Q: What does r2SCAN, of the electrons alone, at long wavelengths give for monoclinic ClInS2Sb2Se2 (C2/m, No. 12)?
A: The double refraction is 0.510 and the refractive index n is 3.077.

Task: estimate the phonons at Γ and the response to a field (r2SCAN) result for rutile F2Zn (temperature: 900, bands: hse06, carriers: holes, doping: 19).
Answer: total (electronic + ionic) dielectric constant passed to AMSET 7.6 and polar phonon effective energy ħω_eff 51 meV

Q: What does Boltzmann equation in PET-MAD, on a structure that the potential relaxed and DFT didn't give for monoclinic AgAs5Ga2Si2 (C2, No. 5) (temperature: 300, grain: 50)?
A: The wave-like tunneling fraction of κL at 300 K from the Boltzmann transport equation with a machine learning potential is 1.41 %, the four-phonon scattering fraction for heat-carrying phonons at 300 K (BTE, MLIP) is 9.4 %, the phonon mean free path at 50% cumulative lattice thermal conductivity at 300 K (BTE, machine-learning potential) is 161.4 nm, the MLIP lattice thermal conductivity in the a direction at 300 K from the phonon BTE is 6.39 W m⁻¹ K⁻¹, the bb component of the lattice thermal conductivity tensor at 300 K (BTE with MLIP force constants) is 5.84 W m⁻¹ K⁻¹ and the lattice thermal conductivity κL in the c direction at 300 K from the phonon BTE with a machine learning interatomic potential is 6.51 W m⁻¹ K⁻¹.

Task: estimate the r2SCAN result for orthorhombic F2Mo3O7 (Amm2, No. 38).
Answer: reflectance difference between polarizations at 555 nm 24 points

Q: What does r2SCAN give for rhombohedral thallium calcium oxide Tl8CaO5 (R-3m, No. 166)?
A: The E_form is -1.03 eV atom⁻¹.

Task: estimate the r2SCAN result for the (0001) facet of rhombohedral BaPt2Cu intermetallic (R-3m, No. 166).
Answer: electron work function 1.75 eV

Task: estimate the PBEsol result for trigonal Cl6Ge3Te2 (P-3, No. 147) (wavelength: 555, thickness: 200).
Answer: lowest principal plasma energy 0.00 eV, Ep,mid/Ep,max of the three principal plasma energies 1, reflectance (555 nm) 22 %, −ε1/ε2 at 555 nm 0.00, perceptual lightness L* 52 and CIE a* -4

Q: What does r2SCAN give for PdAu2Be3 (P4mm)?
A: The calculated density is 11.85 g/cm³, the energy relative to the most stable decomposition products is 14 meV per atom, the atomization energy per atom is 3.99 eV atom⁻¹ and the electronic DOS g(EF) is 0.24 per eV per atom.

Q: What does HSE06 give for Ga2GeO5 (Pbcm)?
A: The computed smallest direct band-gap energy Eg,dir is 4.45 eV.

When Ga2S3 (Cc) is measured, the formation enthalpy is -516 kJ/mol (298 K, thermochemical tables).
Task: estimate the r2SCAN result for orthorhombic gallium sulfide Ga2S3 (Imm2, No. 44).
Answer: E_form -0.81 eV atom⁻¹

Q: What does HSE06 with spin-orbit coupling where it matters, at 300 K give for cubic GeO3Sr (Pm-3m, No. 221)?
A: The HSE06 electron DOS mass is 0.20 m0.

Q: What does r2SCAN+U give for monoclinic sodium nickel oxide Na6NiO4 (Cc, No. 9)?
A: The volume is 13.0 Å3/atom.

Q: What does HSE06 give for ZnSnO2 (Cmc21)?
A: The HSE06 minimum same-k energy spacing from the lowest conduction band to the next near the conduction band minimum (up to 5 eV) is 0.03 eV and the limited conduction-band DOS effective mass from HSE06 is 0.82 m0.

Task: estimate the r2SCAN+rVV10 result for the (310) facet of cubic Ba3O5S2Sn2 (I213, No. 199).
Answer: surface energy γ 0.55 J m⁻²

Q: What does r2SCAN give for tetragonal BeCu2S4Si (I-42m, No. 121)?
A: The computed E_gap is 1.85 eV.

Q: What does r2SCAN+rVV10 give for tetragonal copper cadmium indium selenide CuCd2InSe4 (I-42m, No. 121)?
A: The net magnetization is 0.00 Bohr magnetons per atom.